Simulation summary

r2SCAN+U run on MgMn2O4 [I41/amd] finished: largest site-resolved magnetic moment = 3.33 μB, μ_0M = 0.00 T, energetic preference for ferromagnetism over the lowest-lying alternative ordering = -46 meV per magnetic atom; vs observed: MgMn2O4 (phase not stated): saturation moment per atom 0.029 μB (4.2 K, approximate)
r2SCAN meta-GGA run on MnNi₂Ge₃ [Pnma] finished: largest site-resolved magnetic moment = 3.24 μB, μ_0M = 0.00 T, abs((N_↑ − N_↓)/(N_↑ + N_↓)) at E_F = 0.00 %, energetic preference for ferromagnetism over the lowest-lying alternative ordering = -23 meV per magnetic atom
r2SCAN meta-GGA run on Zr₄CoCu₃Si₄As₄ [P-42m] finished: largest site-resolved magnetic moment = 1.56 μB, μ_0M = 0.08 T, abs((N_↑ − N_↓)/(N_↑ + N_↓)) at E_F = 25 %, energetic preference for ferromagnetism over the lowest-lying alternative ordering = 4.5 meV per magnetic atom
r2SCAN+rVV10 run on ZrFeRuSn [F-43m] finished: largest site-resolved magnetic moment = 1.18 μB, μ_0M = 0.00 T, energetic preference for ferromagnetism over the lowest-lying alternative ordering = -34 meV per magnetic atom
r2SCAN+U run on BaCo(SO₄)₂ [P4/ncc] (remark: the magnetic order is undecided) finished: largest site-resolved magnetic moment = 2.53 μB, μ_0M = 0.00 T, energetic preference for ferromagnetism over the lowest-lying alternative ordering = 0.0 meV per magnetic atom
r2SCAN+U run on AcNpO₄ [R-3m] (remark: the magnetic order is undecided) finished: largest site-resolved magnetic moment = 1.85 μB, μ_0M = 0.26 T, energetic preference for ferromagnetism over the lowest-lying alternative ordering = 0.0 meV per magnetic atom
r2SCAN meta-GGA run on FeCo₃B₄ [Pmn2₁] finished: largest site-resolved magnetic moment = 1.78 μB, μ_0M = 0.00 T, abs((N_↑ − N_↓)/(N_↑ + N_↓)) at E_F = 0.00 %, energetic preference for ferromagnetism over the lowest-lying alternative ordering = -35 meV per magnetic atom
r2SCAN+U run on Ni₉O₁₀ [P-1] finished: largest site-resolved magnetic moment = 1.66 μB, μ_0M = 0.00 T, energetic preference for ferromagnetism over the lowest-lying alternative ordering = -69 meV per magnetic atom
r2SCAN meta-GGA run on NdMn₂Ge₂ [I4/mmm] (remark: 4f moments left out) finished: largest site-resolved magnetic moment = 3.64 μB, μ_0M = 0.00 T, abs((N_↑ − N_↓)/(N_↑ + N_↓)) at E_F = 0.00 %, energetic preference for ferromagnetism over the lowest-lying alternative ordering = -76 meV per magnetic atom; vs observed: ordered moment 2.7 μB (for Mn, 2 K, neutron diffraction), saturation moment per atom 1.2 μB (ThCr2Si2 type, powder, 4.2 K, at 20 kOe, Faraday method)
r2SCAN+U run on Ac₂Cu₂O₅ [Ima2] (remark: the magnetic order is undecided) finished: largest site-resolved magnetic moment = 0.63 μB, μ_0M = 0.09 T, energetic preference for ferromagnetism over the lowest-lying alternative ordering = -90 meV per magnetic atom
r2SCAN meta-GGA run on Fe₄CoNi₅ [P4/m] finished: largest site-resolved magnetic moment = 2.98 μB, μ_0M = 1.77 T, abs((N_↑ − N_↓)/(N_↑ + N_↓)) at E_F = 39 %, energetic preference for ferromagnetism over the lowest-lying alternative ordering = 140 meV per magnetic atom
r2SCAN+U run on NiRhTeO₆ [P4₂nm] (remark: the magnetic order is undecided) finished: largest site-resolved magnetic moment = 1.71 μB, μ_0M = 0.36 T, energetic preference for ferromagnetism over the lowest-lying alternative ordering = 2 meV per magnetic atom